Simulation summary

When rutile SnO₂ (P4₂/mnm, no. 136) is calculated with GGA-PBEsol, the volume is 12.2 Å^3/atom. As measured, it has a volume of 11.97 Å³/atom (diffraction).

When cubic antiperovskite Ba₃NAs is calculated with PET-MAD-S 1.6+D3(BJ) (machine-learned potential), the volume is 30.6 Å^3/atom.

We ran AM05 on Sc2CuAg (Fm-3m) and found that its volume is 18.1 Å^3/atom.

We ran MACE-MPA-0 (machine-learned potential) on TlAlPAs (P3m1) and found that its volume is 25.5 Å^3/atom.

We ran GFN1-xTB (tight binding) on ordered Sn₀.₆₂₅Si₀.₃₇₅ (P4̄3m, no. 215) and found that its volume is 28.9 Å^3/atom.

When Zn₃SO₂ (Cmc2₁, no. 36) is calculated with MACE-MPA-0 (machine-learned potential), the volume is 14.5 Å^3/atom.

We ran GGA-PBEsol on MgCd₂S₃ (Imm2, no. 44) and found that its volume is 24.0 Å^3/atom.

We ran r²SCAN on BeTi (R-3m) and found that its volume is 12.6 Å^3/atom.